Computed values

Q: What does LDA give for SnGe (Pmna, orthorhombic)?
A: The atomic volume is 27.1 Å³/atom.

Task: estimate the MACE-MPA-0+D3(BJ) (machine-learned potential) result for Hg3ZnTe4 (Amm2) (at 1 GPa).
Answer: atomic volume 32.8 Å³/atom

Q: What does r2SCAN give for iridium monoboride (IrB) (P6̄m2, hexagonal)?
A: The D_calc is 15.68 g cm⁻³, the mean NN distance is 2.211 Å, the cell length a is 3.033 Å, the lattice parameter c is 2.700 Å and the Ir-site bond length averaged over the 6 nearest neighbours is 2.211 Å.
In experiments on IrB (P-6m2), a = 2.815, c = 2.823 Å (WC type).

Q: What does rSCAN give for CrTa₃ (P4/mmm, tetragonal) (at the lattice parameters of Ta₃W)?
A: The spin polarization near the Fermi level is -36.30 % and the highest spin magnetic moment among all atomic sites is 2.088 μB.

Q: What does PBEsol+DMFT give for titanium nitride (TiN) (biaxial ε∥ = +1%, (111) plane)?
A: The maximum long-time d-shell magnetic moment in the paramagnetic phase is 0.066 μB, the largest instantaneous d-shell magnetic moment is 1.426 μB and the quasiparticle mass renormalization is 1.194.

Q: What does r2SCAN give for IrRh₃ (Pm3̄m, cubic)?
A: The formation energy per atom is -0.01 eV atom⁻¹.

Task: estimate the LAK result for Ga₂Co (P4/mmm, tetragonal).
Answer: formation energy per atom -0.10 eV atom⁻¹

Task: estimate the PBEsol result for SbRhF6 (R-3).
Answer: D_calc 4.750 g cm⁻³, mean NN distance 2.006 Å, cell length a 5.320 Å, lattice parameter c 14.49 Å and Sb-site bond length averaged over the 6 nearest neighbours 2.174 Å

Q: What does PBEsol give for CuPd₂Fe (P4/mmm, tetragonal) (uniaxial [001] strain of +1.5%, laterally clamped) (remark: without LO-TO splitting)?
A: The ω_max(Γ) is 246 cm⁻¹.

Q: What does LDA give for magnesium sesquicarbide (Mg₂C₃) (Pnnm, orthorhombic)?
A: The mean high-frequency relative permittivity is 5.595 and the n∞ (orientational average) is 2.365.

Task: estimate the HSE06 result for Ga₂Cu₂CaSr (P3̄m1, trigonal) (remark: doubtful: it includes the strain energy of another functional's geometry).
Answer: formation energy per atom -0.27 eV atom⁻¹

Task: estimate the HSE06 result for stannite-type CdCu₂SiTe₄ (-3% [100] uniaxial strain).
Answer: calculated band-gap energy 1.27 eV

Q: What does PBEsol give for CuIrZrMg (F4̄3m, cubic)?
A: The lowest zone-center optical phonon frequency (negative if imaginary) is 109.6 cm⁻¹.

Task: estimate the PBEsol result for SnPtLi₂ (F4̄3m, cubic) (remark: doubtful: two programs disagree under PBEsol).
Answer: bulk resistivity at room temperature 9.0 μΩ·cm

Q: What does TASK give for β-cristobalite-type germania (I4̄2d, tetragonal)?
A: The calculated band-gap energy is 5.82 eV.
In experiments on GeO2 (rutile, P42/mnm), the optical gap is 5.35 eV (direct-allowed transition).

Q: What does r2SCAN give for Hf₃C₂ (R3m, rhombohedral)?
A: The atomic volume is 15.0 Å³/atom.

Q: What does r2SCAN give for InScN₂ (R3̄m, rhombohedral) (remark: without LO-TO splitting)?
A: The ω_max(Γ) is 598 cm⁻¹.

Task: estimate the AM05 result for Rb3NaCuI5 (Imm2).
Answer: formation energy per atom -1.29 eV atom⁻¹

Q: What does r2SCAN give for CuNiN (P4/nmm, tetragonal) (pressure: 12 GPa)?
A: The cell length a is 2.725 Å, the lattice parameter c is 7.290 Å, the D_calc is 8.361 g cm⁻³, the mean NN distance is 1.936 Å and the Ni-site bond length averaged over the 5 nearest neighbours is 1.952 Å.

Q: What does MS-PBEl give for molybdenum mononitride (MoN) (P6₃/mmc, hexagonal) (biaxial ε∥ = -2.4%, (112̄0) plane)?
A: The calculated band-gap energy is 0.00 eV.
As measured, unstrained MoN (phase not stated) has a band gap of 0 eV (a metal, no gap).

Q: What does r2SCAN+rVV10 give for Sn₂ZnCdO₆ (R3, rhombohedral)?
A: The calculated minimum direct band gap is 2.055 eV.

Q: What does HSE06 give for TiMo3Si2C6 (P3m1)?
A: The formation energy per atom is 0.25 eV atom⁻¹.

Task: estimate the MACE-MPA-0 (machine-learned potential) result for Zn₄MgO₅ (I4̄m2, tetragonal).
Answer: lowest zone-center optical phonon frequency (negative if imaginary) 88.70 cm⁻¹

Q: What does PBEsol give for Mg₄SiGeO₈ (P3m1, trigonal)?
A: The polycrystalline longitudinal elastic wave velocity vl is 7.488 km s⁻¹, the transverse wave speed cT in a polycrystalline solid is 4.237 km s⁻¹ and the ΘD (elastic) is 635.3 K.

Task: estimate the MACE-MPA-0 (machine-learned potential) result for Bi2O2Te (I4/mmm) (-1.6% biaxial strain in the (001) plane) (remark: without LO-TO splitting).
Answer: ω_max(Γ) 416 cm⁻¹

Task: estimate the B3PW91 result for Li₃SeO₄F (P4̄3m, cubic).
Answer: calculated minimum direct band gap 6.919 eV

Task: estimate the PBEsol result for RbSbO₂ (C2/c, monoclinic).
Answer: formation energy per atom -1.58 eV atom⁻¹

Task: estimate the HISS result for HfSnO4 (P21/c).
Answer: calculated band-gap energy 5.41 eV

Task: estimate the PBEsol result for Hf2ScCu3Al6 (C2/m).
Answer: formation energy per atom -0.38 eV atom⁻¹

Q: What does PET-OMat-S (machine-learned potential) give for Al₃B₂As₅ (Imm2, orthorhombic)?
A: The B0 is 81 GPa.

Q: What does vdW-DF3-opt1 give for GaPdBa (P6̄m2, hexagonal) (remark: without LO-TO splitting)?
A: The ω_max(Γ) is 179 cm⁻¹.

Task: estimate the vdW-DF result for fluorite-type barium bromide.
Answer: atomic volume 39.4 Å³/atom
In the lab, BaBr2 (Pnma) shows a volume of 33.90 Å³/atom (diffraction).